{"compound": "GaN4Sc2Y", "space_group": "#47", "method": "PET-OMAD-S (machine-learned potential)", "volume per atom [Å3/atom]": 11.6}
{"compound": "BrCsIK", "space_group": "#160", "method": "PBEsol+D3", "volume per atom [Å3/atom]": 42.5}
{"compound": "SSc2", "space_group": "#164", "method": "r²SCAN", "volume per atom [Å3/atom]": 20.8}
{"compound": "D022 niobium trialuminide", "method": "PET-OMat-S (machine-learned potential)", "volume per atom [Å3/atom]": 16.0}
{"compound": "C2Ge2Pb5Sn", "space_group": "#160", "method": "r²SCAN", "volume per atom [Å3/atom]": 25.7}
{"compound": "SbSc2Se", "space_group": "#166", "method": "LDA", "volume per atom [Å3/atom]": 21.3}
{"compound": "PbV5", "space_group": "#65", "method": "PET-OMat-S (machine-learned potential)", "volume per atom [Å3/atom]": 15.1}
{"compound": "Ni2SnZr2", "space_group": "#65", "method": "r²SCAN", "volume per atom [Å3/atom]": 17.5, "measured": "Ni2SnZr2 (P4/mbm): volume 17.05 Å³/atom (diffraction)"}
{"compound": "MgSi4Sr", "space_group": "#191", "method": "r²SCAN", "volume per atom [Å3/atom]": 19.6}
{"compound": "Hf2Se8SnZr", "space_group": "#156", "method": "optB88-vdW", "volume per atom [Å3/atom]": 26.1}
{"compound": "AlHf4N4", "space_group": "#87", "system": "at 4 gigapascals", "method": "MACE-MPA-0 (machine-learned potential)", "volume per atom [Å3/atom]": 12.1}
{"compound": "GeSi4Sn3", "space_group": "#35", "method": "r²SCAN", "volume per atom [Å3/atom]": 25.5}
{"compound": "AlCaGa2Mg", "space_group": "#22", "method": "HSE", "volume per atom [Å3/atom]": 21.2}
{"compound": "V2Ta", "space_group": "P-3m1", "method": "TM", "volume per atom [Å3/atom]": 14.9, "measured": "V2Ta (Fd-3m): volume 15.29 Å³/atom (diffraction)"}
{"compound": "SiSn", "space_group": "#187", "system": "-0.8% (0001) biaxial strain", "method": "SOGGA11", "volume per atom [Å3/atom]": 26.7}
{"compound": "HfMoSe2Te2", "space_group": "#164", "method": "optB88-vdW", "volume per atom [Å3/atom]": 25.5}
{"compound": "CdN12Zn", "space_group": "#1", "method": "PET-OMAD-S+D3(BJ) (machine-learned potential)", "volume per atom [Å3/atom]": 14.5}
{"compound": "BaZnTe2O7", "space_group": "Ama2", "system": "at 2.5 GPa", "method": "r²SCAN", "volume per atom [Å3/atom]": 13.8, "measured": "BaZnTe2O7 (Ama2) at ambient pressure: volume 14.12 Å³/atom (296 K, diffraction)"}
{"compound": "hcp Rb", "space_group": "P63/mmc", "method": "BEEF-vdW", "volume per atom [Å3/atom]": 94.4, "measured": "Rb (Im-3m): volume 88.14 Å³/atom (77 K, diffraction)"}
{"compound": "HfIr2In", "space_group": "I4/mmm", "method": "GGA-PBEsol", "volume per atom [Å3/atom]": 16.6}
{"compound": "Pd2W", "space_group": "#71", "method": "optPBE-vdW", "volume per atom [Å3/atom]": 15.3}
{"compound": "AgRh2V", "space_group": "#40", "method": "r²SCAN", "volume per atom [Å3/atom]": 14.3}
{"compound": "CuAgZn2", "space_group": "Fm-3m", "method": "HSE", "volume per atom [Å3/atom]": 14.6}
{"compound": "InAlPAs", "space_group": "Pmm2", "method": "HSE", "volume per atom [Å3/atom]": 24.2}
{"compound": "TiCr2", "space_group": "Fd-3m", "system": "+3% biaxial strain in the (001) plane", "method": "revTPSS", "volume per atom [Å3/atom]": 13.3, "measured": "unstrained TiCr2 (P63/mmc): volume 14.05 Å³/atom (diffraction)"}
{"compound": "As3BGa2InP", "space_group": "#8", "method": "PET-OMat-S (machine-learned potential)", "volume per atom [Å3/atom]": 21.7}
{"compound": "BiFO2Pb", "space_group": "#11", "system": "-0.75% uniaxial strain parallel to [001]", "method": "GGA-PBEsol", "volume per atom [Å3/atom]": 18.1}
{"compound": "AgCuGa2Te3S", "space_group": "Cm", "system": "+3% biaxial strain in the (001) plane", "method": "PET-MAD-S 1.6+D3(BJ) (machine-learned potential)", "volume per atom [Å3/atom]": 26.6}
{"compound": "Sc2HfN", "space_group": "Immm", "system": "+1.2% biaxial strain in the (001) plane", "method": "r²SCAN", "volume per atom [Å3/atom]": 18.4}
{"compound": "GeHKO2", "space_group": "#63", "method": "SevenNet-0 (machine-learned potential)", "volume per atom [Å3/atom]": 24.6}
{"compound": "FeO6OsSr", "space_group": "#149", "method": "GGA-PBEsol", "remark": "doubtful", "volume per atom [Å3/atom]": 12.9}
{"compound": "CS14", "space_group": "#166", "method": "r2SCAN+D4", "volume per atom [Å3/atom]": 25.7, "measured": "volume 25.30 Å³/atom (diffraction)"}